Computed values

MgMnF$_{4}$ in Cmmm (at the lattice parameters of MgCoF$_{4}$) was studied in LAK, where its maximum atom-resolved spin moment equals 4.601 Bohr magnetons.

α-MnSO$_{4}$ was studied in LAK, where its maximum atom-resolved spin moment equals 4.605 Bohr magnetons. As measured, it has an ordered moment of 4.8 μB (for Mn, at 4.2 K, by neutron diffraction, on a polycrystal).

Within DFT-PBEsol, Cs$_{2}$NaCoF$_{6}$ in R$\bar{3}$m is found to have a maximum atom-resolved spin moment of 2.986 Bohr magnetons.

MnPSe$_{3}$ in C2/m was studied in rev-vdW-DF2, where its maximum atom-resolved spin moment equals 4.120 Bohr magnetons. In experiments on MnPSe3 (R-3), the ordered moment is 4.67 μB (for Mn, give or take 0.15, at 15 K, by neutron total scattering, on a powder).